First-principles data

Formula; Space group; Functional; Volume per atom [A^3/atom]; measured
Co2ErB2; Fddd, #70; DFT-PBE; 12; -
BaSi3P4Se; I212121, #24; r2SCAN+rVV10; 22; -
VMgLiF7; C2221, #20; PBE+U; 12; -
RuRbO2; I-42d, #122; DFT (r2SCAN); 17; -
HgRb2F4; I4/mmm, #139; hybrid DFT (HSE06); 21; -
SiS2; P3121, #152; rev-vdW-DF2; 21; SiS2 (I-42d): volume = 21.34 Å³/atom (diffraction)
MnPt6Zn; Fm-3m; DFT (r2SCAN); 15; -
BeCaSiO4; Cc, #9; DFT (r2SCAN); 11; -
InTh; I41/amd, #141; DFT (r2SCAN); 30; InTh (Pbcm): volume = 29.22 Å³/atom (diffraction)
Cs2PtI6; Fm-3m; DFT-PBE; 45; volume = 38.59 Å³/atom (diffraction)
Ca3CSb; Pm-3m, #221; DFT-PBE; 25; -
Ni3BeS4; P-4m2, #115; r2SCAN+rVV10; 15; -
CsAsCl4; P-1; r2SCAN+rVV10; 30; -
Co3Lu; R-3m, #166; DFT (r2SCAN); 14; -
Pr5Si3O9N3; P63/m, #176; DFT (r2SCAN); 15; -
VI2; P2/m, #10; r2SCAN+rVV10; 32; -
VS; P-6m2, #187; DFT-PBE; 13; VS (P63/mmc): volume = 14.21 Å³/atom (diffraction)
Li2BrCl3; R-3m, #166; DFT (r2SCAN); 21; -
MoZrC2; P63/mmc, #194; DFT (r2SCAN); 11; -
Ni6MnGeTe; Amm2, #38; r2SCAN+rVV10; 13; -
MnNiO3; P-31c, #163; r2SCAN+U; 10; -
MnCdS2; R3m, #160; r2SCAN+rVV10; 23; -
Al2Rb2Sb2O7; P-3m1, #164; r2SCAN+rVV10; 18; -
Mo5Ti5Ge2B4; Cm, #8; DFT-PBE; 13; -